Simulation summary

CsPrS2 in R-3m by r2SCAN+rVV10 shifted to the HSE06 gap => index of refraction at 589 nm for light polarized perpendicular to the c-axis 2.31, refractive index n in the crystallographic c direction at λ = 589 nm 2.22
monoclinic RbGdBeF6 in P2_1/m by r²SCAN => zz component of the Rb electric-field-gradient tensor in its principal axis system 1.58 ×10²¹ V/m², ηQ(Rb) 0.47, magnitude of the Rb quadrupole coupling constant 5.09 MHz, highest NQR transition frequency for Rb 2.63 MHz, zz component of the Gd electric-field-gradient tensor in its principal axis system 7.87 ×10²¹ V/m², ηQ(Gd) 0.63
rhombohedral La5Co2B6 in R-3m by r²SCAN => bare intraband plasma frequency ħω_p 2.28 eV, lowest bare plasma energy over all polarisations 1.43 eV, energy of the lowest plasmon mode 9.02 eV, solar absorptance at zero transmittance 45 %, luminous transmittance of a 10 nm thick film 16 %, width of the energy range where the principal components of Re ε differ in sign 0.00 eV
Li2S2O6·2H2O in Pnma by r2SCAN with spin–orbit coupling => magnitude of the valence-band spin splitting 0.00 meV, valence-band spin-splitting constant 0.00 eV Å, SOC-induced conduction-band spin splitting 0.00 meV, conduction-band spin-splitting constant α 0.00 eV Å
orthorhombic MgCu2Si in Cmcm by r²SCAN => 3d orbital population per Cu atom (occupied states) 9.7, occupied Cu 3d band center relative to the Fermi level -3.72 eV, 3p orbital population per Si atom (occupied states) 3.8, occupied Si 3p band center relative to the Fermi level -3.90 eV
tetragonal calcium selenate in I4_1/amd by r²SCAN => zz component of the O electric-field-gradient tensor in its principal axis system 17.4 ×10²¹ V/m², ηQ(O) 0.02, magnitude of the O quadrupole coupling constant 10.8 MHz, highest NQR transition frequency for O 3.23 MHz
rhombohedral Sr3CdRhO6 in R-3c by r²SCAN => μ_Rh 0.51 μB
Ti3Al in Pm-3n by r²SCAN => d ln M/d ln V 2.67, bulk modulus under hydrostatic loading 110 GPa [observed: Ti3Al (P63/mmc): bulk modulus 113 GPa]
trigonal Hf4Bi2SbP in P-3m1 by r²SCAN => average Bader charge of Hf 1.52 e, average Bader charge of Bi -1.23 e, average Bader charge of Sb -1.60 e, average Bader charge of P -2.01 e
monoclinic EuYbI4 in P2/m by r2SCAN+rVV10 => effective density of states in the valence band at room temperature 5.2e+21 cm⁻³, E(VB) − E(VB−1) in the spin channel of the valence-band maximum 0.00 eV, E_VBM − E_VBM(opposite spin) 0.01 eV
tetragonal Ba4PdP2 in I-42d by HSE06 => calculated direct gap Eg^dir 0.99 eV, calculated energy gap including spin-orbit interaction 0.99 eV
monoclinic Li2CoO3 in C2/m by r2SCAN with spin–orbit coupling => Co orbital moment for magnetization along [1 0 −0.85] -0.007 μB, orbital moment μL of Co for b-axis magnetisation 0.045 μB